Calculated properties

With hybrid DFT (HSE06), we obtain for LaAgOTe (space group P3m1) a calculated minimum direct band gap of 0.392 eV.

Calculations on Zr3N2O3 (space group Cmc21, orthorhombic) (biaxially strained by +0.75% in the (001) plane) with DFT-PBEsol yield a calculated band gap of 2.8 eV.

With DFT (r2SCAN), we obtain for half-Heusler BiNiLu (biaxially strained by -1.5% in the (001) plane) a strain energy of 6.920 meV atom⁻¹ and an average in-plane stress (σ_xx + σ_yy)/2 (tensile > 0) of -3.286 GPa.

Calculations on Cd3Hg3S5Se (space group Cm) with DFT (LDA) yield an E_form of -0.4 eV/atom.

Calculations on NiCo2Fe2 (space group R3m, rhombohedral) (biaxially strained by -3% in the (0001) plane) with SevenNet-0 (machine-learned potential) yield a cell volume per atom of 10 Å3/atom.

Calculations on YF3 (space group P-3m1) (at 12 GPa) with DFT (LDA) yield a cell volume per atom of 12 Å3/atom. Experimentally, YF3 (Pnma) at ambient pressure has a volume of 11.95 Å³/atom (diffraction).

With DFT-PBEsol, we obtain for GeGaSb3Te7 (space group P3m1, trigonal) a mean density of states in a window of roughly ±0.4 eV centred on E_F of 0.265 states/eV per atom.

Calculations on ZnHgCoCr (space group P4mm, tetragonal) (P = 8 GPa) with DFT-PBEsol yield a net magnetization of 1.1 μB per atom.

Calculations on Ge2Bi2Te5 (space group Cm, monoclinic) (uniaxial [100] strain of +1.5%) with PET-MAD-S 1.6 (machine-learned potential) yield a strain energy of 1.022 meV atom⁻¹ and an axial stress under uniaxial loading (tensile positive) of 0.661 GPa.

Calculations on B20 CoSi (space group P213, cubic) (uniaxial strain ∥ [001]: +2%, transverse dimensions constant) with DFT-PBE (remark: without LO-TO splitting) yield a top zone-centre optical mode of 413 1/cm. As measured, unstrained CoSi (P213) has a highest zone-centre phonon of 420 cm⁻¹ (single crystal, infrared reflectivity).

With DFT (r2SCAN), we obtain for LaNiBN (space group P4/nmm) a cell volume per atom of 13 Å3/atom. When it is measured, the volume is 13.29 Å³/atom (diffraction).

With DFT-PBE, we obtain for ordered Ta0.5Nb0.5C (space group P-6m2, hexagonal) a bulk elastic modulus of 247 GPa.

With r2SCAN+rVV10, we obtain for BiPb2AsS6 (space group C2/m, monoclinic) (remark: doubtful: it includes the strain energy of another functional's geometry) an E_form of -0.3 eV/atom.

With HSE06@PBE, we obtain for cotunnite-type SnCl2 a calculated band gap of 3.9 eV. Experiment gives SnCl2 (Pnma) a band gap of 3.9 eV (300 K, diffuse reflectance).

Calculations on Sn2Ge5Si5 (space group P3m1, trigonal) with DFT-PBE yield an E_form of 0.1 eV/atom.

Calculations on SnTiSr2O6 (space group Fm-3m, cubic) (biaxially strained by +1% in the (001) plane) with DFT-PBEsol (remark: doubtful) yield a m_e* of 3.01 m0.

With HSE06@PBE, we obtain for a 2D sheet of BiSb3Se2Te4 (under an in-plane biaxial strain of -0.5%) a calculated minimum direct band gap of 1.361 eV.

With HSE06@PBE, we obtain for a 2D sheet of ordered Mo0.5W0.5Te2 a valence band maximum below the vacuum level of 4.9 eV.

With DFT (r2SCAN), we obtain for Ta2O5 (space group Pmm2) a d_max from O to its first coordination shell of 2.144 Å.

With DFT-PBEsol, we obtain for Hf2Pd (space group Fm-3m, cubic) (same cell size and shape as PdAl2) a lowest zone-center optical phonon frequency (negative if imaginary) of 191.2 1/cm.

With PET-OMat-S (machine-learned potential), we obtain for ordered IrGe0.25Si0.75 (space group R3, rhombohedral) a Hill-averaged shear modulus G_H of 75.33 GPa, an E_VRH of 203.5 GPa, a single-crystal elastic constant C11 of 333.9 GPa, a single-crystal elastic constant C12 of 177.2 GPa, a single-crystal elastic constant C13 of 172.8 GPa and a single-crystal elastic constant C33 of 331.2 GPa.

With hybrid DFT (HSE06), we obtain for Cr2MnO4 (space group F-43m, cubic) (biaxially strained by +2% in the (001) plane) a net magnetization of 0.9 μB per atom. Measurements on unstrained Cr2MnO4 (Fd-3m) find a saturation moment per atom of 0.176 μB.

With MACE-MPA-0 (machine-learned potential), we obtain for ordered Co2Hf0.5Zr0.5Si2 (space group Cmmm, orthorhombic) (uniaxial [010] strain of -1.5%) a cell volume per atom of 13 Å3/atom.

With DFT-PBE, we obtain for RuZrSr2O6 (space group C2/m, monoclinic) an E_form of -2.6 eV/atom.